According to r²SCAN, BiAl7Ta16O48 (space group Fmmm) (no spin) has an E_form of -2.97 eV/atom. According to r²SCAN, GaAl2N3 (space group Cm) has an E_form of -1.30 eV/atom. At the r²SCAN level, Rb3AsS4 (space group Pnma) shows an E_form of -1.06 eV/atom. At the r²SCAN level, Rh3Ge7 (space group Im-3m) shows an E_form of -0.26 eV/atom. At the r²SCAN level, ErZr3Ir2 (space group Fd-3m) shows an E_form of -0.66 eV/atom. According to r²SCAN+rVV10, ordered Cd0.875Zn0.125Te (space group F-43m, cubic) has an E_form of -0.51 eV/atom. Measurements on SrTiO3 (Pm-3m) find a formation enthalpy of -1653 kJ/mol, or -3.427 eV/atom (perovskite, galvanic cell measurements). At the HSE06 level, cubic STO shows an E_form of -3.27 eV/atom. According to r²SCAN+rVV10, In2Eu2Sr2N (space group I4_1/amd, tetragonal) has an E_form of -0.72 eV/atom. At the r²SCAN level, Zr2CoNi6 (space group C2/m) shows an E_form of -0.36 eV/atom. According to HSE06, calcium orthoplumbate (space group Pbam, orthorhombic) has an E_form of -2.14 eV/atom. Experiment gives VO(SO4) (phase not stated) a formation enthalpy of -312.5 kcal/mol (298 K). According to HSE06, VO(SO4) (space group P4/nmm) has an E_form of -1.89 eV/atom. At the HSEsol level, Sn4MnCa7Se16 (space group C2/m, monoclinic) shows an E_form of -1.33 eV/atom. According to r²SCAN, Ti5Pt (space group Cmmm) has an E_form of -0.38 eV/atom. According to HSE06, InCuSeS (space group Cc, monoclinic) has an E_form of -0.61 eV/atom. At the r²SCAN+rVV10 level, thallium gallium telluride (space group I4/mcm, tetragonal) shows an E_form of -0.04 eV/atom. According to HSE06, GaIn2Cu3Se6 (space group C2, monoclinic) has an E_form of -0.60 eV/atom.